Computed values

Q: What does r2SCAN meta-GGA give for a neutral Nb-site vacancy (V(Nb)) in Zr₃NbCu₂ (P4/mmm) (24-atom cell)?
A: The electronic density of states near the Fermi level (within about 0.4 eV) is 1.115 states/eV per atom.

Task: estimate the HSE06 hybrid DFT result for a neutral As-site vacancy (V(As)) (next to 4 Al) in GaAl₃PAs₃ (Pmm2) (32-atom cell, from the pure elements) (remark: doubtful: it includes the strain energy of another functional's geometry).
Answer: formation enthalpy 4.7 eV

Task: estimate the DFT (PBEsol) result for the (110) facet of CaGaI₃ (C2/m) (19.4 Å film).
Answer: E_vac − E_CBM 2.9 eV

Q: What does DFT (PBEsol) give for Sn incorporated on the Ta sublattice (Sn(Ta)) (3-fold site) in hexagonal perovskite Ba₅Ta₄O₁₅ (1 in 4)?
A: The substitution energy E_sub is 7.1 eV.

Task: estimate the r²SCAN+SOC result for Hf2Al (I4/mcm).
Answer: electronic density of states near the Fermi level (within about 0.4 eV) 0.962 states/eV per atom

Task: estimate the r2SCAN meta-GGA result for a neutral Pd-site vacancy (v(Pd)) in V₆PdAl (Pm-3) (32-atom cell).
Answer: electronic density of states near the Fermi level (within about 0.4 eV) 1.278 states/eV per atom

Q: What does r2SCAN meta-GGA give for In substituting for Sn in La3RhAl3Sn2 (P31m) (1 in 6)?
A: The length of lattice vector a is 7.532 Å, the unit-cell parameter c is 4.548 Å, the mean distance between the dopant and its 9 nearest neighbours is 3.173 Å and the relative variation of the volume per atom is 0.202 %.

Task: estimate the vdW-DF-C09 result for a neutral Pb-on-Bi antisite (Pb(Bi)) (site 2 of 3) in PbBi₃Fe₃TiO₁₂ (P1) (40-atom cell) (remark: not the ground state).
Answer: M_tot per cell 29 Bohr magnetons and maximum atom-resolved spin moment 3.940 Bohr magnetons

Task: estimate the DFT (PBEsol) result for BaSrHfZrO6 (F-43m) (remark: doubtful: the cell and its end members may not have kept one structure).
Answer: ΔE_mix vs. Fm-3m Ba₂HfZrO₆ and Fm-3m Sr₂HfZrO₆ 2.388 meV/atom

Task: estimate the HSE06 hybrid DFT result for Co substituting for Rh (site 1 of 3) in Sc2Ir3Rh3B4 (P2/m) (1 in 6).
Answer: electronic density of states near the Fermi level (within about 0.4 eV) 0.259 states/eV per atom

Task: estimate the PBEsol+SOC result for CsCl-type ScCo (remark: doubtful: the moment doesn't fit the electron count, so bands are partly filled on this k-mesh).
Answer: maximum atom-resolved spin moment 0.277 Bohr magnetons and highest atom-resolved orbital moment mL in absolute value 0.012 Bohr magnetons

Q: What does HSE06 hybrid DFT give for the (001) surface of CaBi2O4 (C2/m) (18.3 Å film)?
A: The E_vac − E_VBM is 6.3 eV.

Experimentally, undoped Tl2Au4S3 (phase not stated) has a band gap of 1.63 eV (direct).
Task: estimate the evGW0@r²SCAN result for Ni incorporated on the Au sublattice (Ni(Au)) (site 2 of 2) in Tl₂Au₄S₃ (Pmmn) (1 in 16).
Answer: calculated widest DOS gap near the Fermi level EF 0.649 eV and calculated ε(lowest unoccupied) − ε(highest occupied) 0.649 eV

Task: estimate the DFT (PBEsol) result for the (100) facet of Ti₈ZnSb₂ (C2/m) (13.5 Å film).
Answer: surface formation energy 1.5 J/m2

Task: estimate the r2SCAN meta-GGA result for the (11-20) surface of La2NiZnO6 (R-3) (5.5 Å film).
Answer: surface formation energy 1.2 J/m2

Q: What does DFT (PBEsol) give for the (100) facet of Sc₂SnO₂ (I4/mmm) (3.6 Å film)?
A: The average nearest-neighbor distance is 2.205 Å, the z_max − z_min of the slab's atomic positions is 2.737 Å and the shortest interatomic contact is 1.981 Å.

Task: estimate the DFT (PBEsol) result for Zr incorporated on the Ta sublattice (Zr(Ta)) in TaMo₆ (R-3) (1 in 5).
Answer: substitution energy E_sub 0.4 eV

Q: What does r2SCAN meta-GGA give for Zn incorporated on the Ga sublattice (Zn(Ga)) in HfNiGa (P-62m) (1 in 9)?
A: The length of lattice vector a is 6.848 Å, the unit-cell parameter c is 3.355 Å, the mean distance between the dopant and its 4 nearest neighbours is 2.535 Å and the relative variation of the volume per atom is -0.113 %.

Task: estimate the r2SCAN meta-GGA result for Ge incorporated on the Zn sublattice (Ge(Zn)) in ZnTa₂O₆ (P4₂/mnm) (1 in 4).
Answer: substitution energy E_sub 2.2 eV

Q: What does r²SCAN+rVV10 give for a neutral Ga-site vacancy (V(Ga)) (site 2 of 3) in Y₂MnNi₃Ga₄ (P-4m2) (30-atom cell)?
A: The electronic density of states near the Fermi level (within about 0.4 eV) is 0.600 states/eV per atom, the spin polarisation in the vicinity of the Fermi level is -2.38 % and the maximum atom-resolved spin moment is 3.853 Bohr magnetons.

Task: estimate the BEEF-vdW result for the (100) facet of Y₄ScSb₅ (I4/m) (19.1 Å film) (remark: doubtful: it includes the strain energy of another functional's geometry).
Answer: surface formation energy 0.8 J/m2

Q: What does EAM (force field) give for CoNi₄Ag₃ (Cmmm) (remark: doubtful: the cell and its end members may not have kept one structure)?
A: The ΔE_mix vs. Cmmm Ni₅Ag₃ and Cmmm Co₅Ag₃ is -0.046 meV/atom.

Task: estimate the r²SCAN+D3(BJ) result for Nb₂W₂O₁₁ (R-3m).
Answer: electron effective mass m* 0.71 m_0

Task: estimate the HSE06 hybrid DFT result for BaPd4B (Pnma).
Answer: ΔHf -0.6 eV atom⁻¹

Q: What does HSE06 hybrid DFT give for the (101) facet of TaMn₅Al₄ (P4/mmm) (11.7 Å film)?
A: The magnetic moment is 1.6 μB/atom.

Task: estimate the HSE06 hybrid DFT result for M'-GdTaO₄.
Answer: calculated widest DOS gap near the Fermi level EF 5.718 eV, calculated ε(lowest unoccupied) − ε(highest occupied) 5.718 eV and maximum atom-resolved spin moment 6.940 Bohr magnetons

Task: estimate the r²SCAN+SOC result for Zn substituting for Al in ZrAgAl (P63/mmc) (1 in 12).
Answer: electronic density of states near the Fermi level (within about 0.4 eV) 0.682 states/eV per atom

Task: estimate the HSE06 hybrid DFT result for a neutral Na-site vacancy (V(Na)) (site 2 of 2) in Na₂BiInSe₄ (P2/m) (32-atom cell, from the pure elements) (remark: doubtful: it includes the strain energy of another functional's geometry).
Answer: formation enthalpy 3.1 eV

Experiment gives AgSbS2 (miargyrite, monoclinic, Cc) a band gap of 1.72 eV (powder, diffuse reflectance spectroscopy).
Task: estimate the r²SCAN+SOC result for AgSbS2 (Pnma).
Answer: calculated Eg 1.4 eV

Q: What does DD-r²SCANH give for neutral interstitial Li (Liᵢ) in Mg₄HfSnO₈ (F-43m) (28-atom cell) (remark: doubtful)?
A: The M_tot per cell is 0.500 Bohr magnetons and the maximum atom-resolved spin moment is 0.088 Bohr magnetons.

Task: estimate the r2SCAN meta-GGA result for L12 VPd₃.
Answer: electronic density of states near the Fermi level (within about 0.4 eV) 0.903 states/eV per atom, spin polarisation in the vicinity of the Fermi level 54.09 % and maximum atom-resolved spin moment 1.852 Bohr magnetons

Task: estimate the HSE06 hybrid DFT result for neutral interstitial Xe (Xeᵢ) in KMgAgS₂ (P2/c) (40-atom cell, from the pure elements).
Answer: formation enthalpy 1.7 eV